{"formula": "tetragonal FeTe", "sg": "P4/nmm, No. 129", "xc": "revTPSS", "total magnetic moment per atom [μB per atom]": 1.01}
{"formula": "Fe3Ge2Sn", "sg": "P-6m2, No. 187", "case": "spin-unpolarized", "xc": "PBEsol", "remark": "doubtful", "density of states within about 0.4 eV of the Fermi energy [states/eV per atom]": 1.673}
{"formula": "C3HfVW", "sg": "P-3m1, No. 164", "case": "at p = 10 GPa", "xc": "MACE-MPA-0 (machine-learned potential)", "lowest optical phonon frequency at Γ (imaginary shown as negative) [1/cm]": 69.64}
{"formula": "CdPbSeTe", "sg": "R3m, No. 160", "case": "-1.5% (0001) biaxial strain", "xc": "PET-MAD-S 1.6 (machine-learned potential)", "average volume per atom [A^3/atom]": 28.3}
{"formula": "AgF2HLi2", "sg": "P-3m1, No. 164", "xc": "PET-MAD-S 1.6 (machine-learned potential)", "second-order elastic constant C44 [GPa]": 6.54}
{"formula": "Ge2Sn3O10", "sg": "Cmmm", "xc": "AM05", "theoretical energy gap [eV]": 0.65}
{"formula": "BaO6SrTi2", "sg": "P4/mmm, No. 123", "case": "+1.5% (001) biaxial strain", "xc": "r2SCAN", "remark": "doubtful", "hole conductivity effective mass (directional harmonic mean) [m_e]": 1.144}
{"formula": "Au4Bi2P2PbSi", "sg": "Amm2, No. 38", "xc": "LDA", "density of states within about 0.2 eV of the Fermi energy [states/eV per atom]": 0.357}
{"formula": "HfNbO8V2", "sg": "C2/m, No. 12", "case": "-1.2% (100) biaxial strain", "xc": "PBE", "lattice parameter a [Å]": 9.542, "lattice constant b [Å]": 6.079, "c lattice constant [Å]": 4.638, "mass per unit volume [g/cm3]": 6.188, "⟨dNN⟩ [Å]": 1.982, "shortest Nb–neighbor distance in the first coordination shell [Å]": 1.979}
{"formula": "BiFe2O6Ti", "sg": "R3, No. 146", "case": "+1.5% (0001) biaxial strain", "xc": "PBEsol", "total magnetic moment per atom [μB per atom]": 0.01}
{"formula": "PbMg2SSe2", "sg": "P-3m1", "xc": "LDA", "me* [m_e]": 0.31}
{"formula": "Li2NbPO6", "sg": "R3", "xc": "PBEsol", "average volume per atom [A^3/atom]": 9.5}
{"formula": "GeSi4", "sg": "R-3m", "case": "+1.8% shear strain between [11-20] and [1-100]", "xc": "PBEsol", "strain energy [meV atom⁻¹]": 1.321, "stress in shear [GPa]": 1.144}
{"formula": "NbO5Ta", "sg": "P2/m, No. 10", "case": "+1.2% (001) biaxial strain", "xc": "HSE06@PBE", "theoretical energy gap [eV]": 4.53}
{"formula": "AlO3Y", "sg": "R-3c, No. 167", "case": "at p = 2 GPa", "xc": "WC", "average volume per atom [A^3/atom]": 10.0, "expt.": "AlO3Y (P63/mmc) at ambient pressure: volume 12.34 Å³/atom (diffraction)"}
{"formula": "Ni3Si4Zr2", "sg": "Cmce, No. 64", "xc": "PBE", "largest atomic spin magnetic moment [μ_B]": 0.000}